DFT results

crystal & space group & theory & calculated least direct gap [eV] & experiment \\
\hline
PbO & P4/nmm & DFT-HSE06 & 2.98 & smallest direct gap 2.84 eV (300 K, optical absorption) \\